Task: estimate the r2SCAN+D3(BJ) result for rhombohedral carbonyl sulphide (space group R3m, no. 160) (P = 3 GPa).
Answer: theoretical VBM–CBM gap 4.61 eV

Task: estimate the LDA result for In2CuSn (space group Fm-3m) (at 4 GPa).
Answer: theoretical VBM–CBM gap 0.00 eV

Task: estimate the HSE result for LiTlTiF6 (space group P312).
Answer: theoretical VBM–CBM gap 5.14 eV

Task: estimate the HSE result for OsRuRh8 (space group P2/m) (-1% biaxial strain in the (100) plane).
Answer: theoretical VBM–CBM gap 0.00 eV

Q: What does DD-RSH-CAM give for C14H10Br2 (space group P21/c) (at 1.5 GPa)?
A: The theoretical VBM–CBM gap is 5.90 eV.

Task: estimate the HSE result for Cd2SeTe (space group Pmmn).
Answer: theoretical VBM–CBM gap 0.00 eV

Task: estimate the HSE result for bcc elemental tantalum.
Answer: theoretical VBM–CBM gap 0.00 eV
In experiments on it, the band gap is 0 eV (a metal, no gap).

Q: What does HSE give for trigonal MgZn2O3 (space group P3m1, no. 156) (+1.2% [11-20] uniaxial strain)?
A: The theoretical VBM–CBM gap is 2.78 eV.
In experiments on MgZn2O3 (alloy, P63mc), the band gap is 3.99 eV (film, optical transmission).

Q: What does HSE give for rhombohedral YInS2 (space group R-3m, no. 166)?
A: The theoretical VBM–CBM gap is 1.56 eV.

Q: What does r2SCAN+SOC give for tetragonal Pd2CuIn (space group P4/mmm, no. 123) (-2% equibiaxial strain in (110))?
A: The theoretical VBM–CBM gap is 0.00 eV.

Q: What does rSCAN give for Li2CdSiSe4 (space group I-42m)?
A: The theoretical VBM–CBM gap is 2.22 eV.

Q: What does HSE give for rhombohedral MgBe2Zn2S5 (space group R3m, no. 160) (ordered R3m structure with 30% unlike-atom pairs)?
A: The theoretical VBM–CBM gap is 3.88 eV.

Q: What does BLYP give for hexagonal MnGa2Al6 (space group P-62m, no. 189) (-2% [0001] uniaxial strain)?
A: The theoretical VBM–CBM gap is 0.00 eV.

Task: estimate the GGA-PBEsol result for monoclinic TaNb2Co2Al7 (space group Cm, no. 8) (-1.5% [010] uniaxial strain).
Answer: theoretical VBM–CBM gap 0.00 eV

Q: What does HSE give for TaNb2MoW12 (space group Fmmm)?
A: The theoretical VBM–CBM gap is 0.00 eV.

Q: What does OFR2 give for tetragonal mercury monoxide?
A: The theoretical VBM–CBM gap is 0.00 eV.
As measured, HgO (montroydite, Pnma) has a band gap of 1.9 eV.